Simulation summary

InAl2N3 [I-4m2] / DFT-PBE / computed Eg (direct) 1.633 eV
zinc-blende CdTe [F-43m] / revTPSS / electron effective mass 0.07 m0 [experiment: electron mass = 0.096 m_e (zincblende, 298 K)]
LiBSiO4 [I-4], +0.8% biaxial strain in the (001) plane / PET-OMAD-S (machine-learned potential) / average volume per atom 10 Å³ per atom [experiment: unstrained LiBSiO4 (I-4): volume = 9.29 Å³/atom (diffraction)]
trimagnesium diarsenide (Mg3As2) [P-3m1], on the lattice of Mg3Sb2 / AM05 (remark: doubtful: the gap is so narrow that the bands may be crossed or inverted) / computed bandgap 0.0 eV [experiment: unstrained Mg3As2 (cubic, Ia-3): band gap = 2.6 eV]
RuCu2Al [F-43m] / MACE-MPA-0 (machine-learned potential) / Hill shear modulus 56.34 GPa / E_Hill 153.1 GPa / elastic stiffness coefficient c11 207.5 GPa / elastic stiffness coefficient c12 166.7 GPa / elastic stiffness coefficient c44 107.9 GPa / νH 0.358
LaNi2Si2 [I4/mmm] / DFT-PBEsol / bulk modulus B 132 GPa
φ-AgIn2 [I4/mcm], -0.5% biaxial strain in the (001) plane / DFT-PBEsol / average volume per atom 22 Å³ per atom [experiment: unstrained AgIn2 (I4/mcm): volume = 22.17 Å³/atom (diffraction)]
antifluorite dilithium oxide, at 4 GPa / hybrid DFT (HSE06) / computed Eg (direct) 7.425 eV
TaGa3 [I4/mmm] / DFT (r2SCAN) / average volume per atom 16 Å³ per atom [experiment: volume = 16.05 Å³/atom (diffraction)]
SrSnP [P4/nmm] / MACE-MPA-0 (machine-learned potential) / formation energy from the elements -0.8 eV atom⁻¹
copper indium ditelluride (CuInTe2) [I-42d], at 3 GPa / DFT-PBEsol (remark: without LO-TO splitting) / highest Γ-point phonon frequency 204 cm⁻¹
wurtzite boron monophosphide [P63mc] / rVV10 / average volume per atom 12 Å³ per atom [experiment: BP (F-43m): volume = 11.68 Å³/atom (diffraction)]
CsCl-type rhodium aluminide / optB88-vdW (remark: without LO-TO splitting) / highest Γ-point phonon frequency 260 cm⁻¹
CrB-type YSi [Cmcm] / optB88-vdW / average volume per atom 22 Å³ per atom
antimony monoiodide (SbI) [P63/mmc] / DFT (r2SCAN) (remark: doubtful) / mean Fermi speed 7.080 10⁵ m/s
CdHgSeTe [R3m] / DFT-PBEsol / average volume per atom 31 Å³ per atom
antifluorite dilithium selenide / DFT-PBEsol / average volume per atom 18 Å³ per atom [experiment: volume = 18.05 Å³/atom (diffraction)]
Hf2TiC2N [P-3m1] / DFT-PBEsol / density of states within about 0.2 eV of the Fermi energy 0.181 states/eV per atom / Hill shear modulus 200.2 GPa / E_Hill 477.9 GPa / elastic stiffness coefficient c11 522.6 GPa / elastic stiffness coefficient c12 129.4 GPa / elastic stiffness coefficient c13 130.9 GPa
NaNCO [R3m] / HSEsol / computed bandgap 5.9 eV
rock salt titanium(III) nitride [Fm-3m], at 6 GPa / DFT-PBE / average volume per atom 9 Å³ per atom [experiment: TiN (Fm-3m) at ambient pressure: volume = 9.49 Å³/atom (diffraction)]
HfSiC2 [P3m1] / PET-OMat-S (machine-learned potential) / bulk modulus B 156 GPa
rock salt niobium(IV) carbide [Fm-3m], at 6 GPa / RPBE / average volume per atom 11 Å³ per atom [experiment: NbC (Fm-3m) at ambient pressure: volume = 11.16 Å³/atom (diffraction)]
rock salt scandium monoarsenide [Fm-3m] / DFT-PBE / average volume per atom 21 Å³ per atom [experiment: volume = 20.39 Å³/atom (diffraction)]
Cu3Rh [Pm-3m] / rSCAN (remark: doubtful: it includes the strain energy of another functional's geometry) / mixing energy relative to Rh and Cu in the Fm-3m structure 37.37 meV per atom
PdCdF6 [R-3] / DFT-PBEsol / computed Eg (direct) 1.811 eV
Ti4CN3 [Pm-3m] / DFT-PBE / computed bandgap 0.0 eV
WC-type zirconium monotelluride, +2.4% uniaxial strain along [0001], other dimensions held / r2SCAN+SOC / energy relative to the unstrained structure 8.125 meV per atom / uniaxial stress (+ tensile, − compressive) 4.409 GPa
Ga2InAs2Sb [I-4m2] / DFT (r2SCAN) (remark: doubtful: the gap is so narrow that the bands may be crossed or inverted) / computed Eg (direct) 0.049 eV
Zn2HgSSe2 [I-4m2] / PET-OMat-S (machine-learned potential) / formation energy from the elements -0.5 eV atom⁻¹
Sc4Bi3Sb [Pm-3m] / DFT-PBEsol (remark: doubtful: the k-mesh, or the interpolation on it, may be too coarse) / mean linear thermal expansivity at 300 K 11.96 ppm/K / mode-averaged Grüneisen parameter at T = 300 K 1.544
AlScIn2N4 [R3m] / DFT-PBEsol / computed bandgap 1.5 eV
D022 TiAl3 [I4/mmm], +1% uniaxial strain along [110] / EAM (force field) (remark: doubtful: it relaxed to a cell whose proportions differ from the given one's by over 8%) / average volume per atom 17 Å³ per atom